Computed values

Crystal & Space group & Functional & Remark & Total magnetic moment per atom [μ_B/atom] & expt. \\
\hline
FeBe2 & Fd-3m & r²SCAN & - & 0.7 & FeBe2 (P63/mmc): saturation moment per atom = 0.6467 μB (5 K, magnetization) \\
HfZr3Pd2 & Fmm2, No. 42 & r²SCAN & the magnetic order is undecided & 0.1 & - \\
Rb2B3C22 & P-62m & r²SCAN & - & 0.0 & - \\
PdTe3 & P63mc, No. 186 & r2SCAN+rVV10 & - & 0.0 & - \\
Sr5Bi2Te2 & P21, No. 4 & r2SCAN+rVV10 & - & 0.0 & - \\
Pt4Si & P4/nmm, No. 129 & r²SCAN & - & 0.0 & - \\
W3Te2Se4 & C2/m & r2SCAN+rVV10 & - & 0.0 & - \\
magnesium aluminate & Cmm2, No. 35 & HSE06 & - & 0.0 & - \\
LuMn2SiN & Cmcm, No. 63 & r²SCAN & - & 0.0 & - \\
GdNbO4 & I41/amd & r²SCAN & - & 0.0 & - \\
Zn3V5O15 & P-1, No. 2 & r2SCAN+U & the magnetic order is undecided & 0.0 & - \\
Zn4Mo4O15(O2) & Cm, No. 8 & r²SCAN & - & 0.0 & - \\
Al2Ge5O13 & C2/c & r2SCAN+rVV10 & - & 0.0 & - \\
rock-salt ZrS & Fm-3m & r²SCAN & - & 0.0 & - \\
Mg2HfZrIr4 & P4/mmm, No. 123 & r2SCANh & - & 0.0 & - \\
Pt2InGa & P21/m, No. 11 & r²SCAN & - & 0.0 & - \\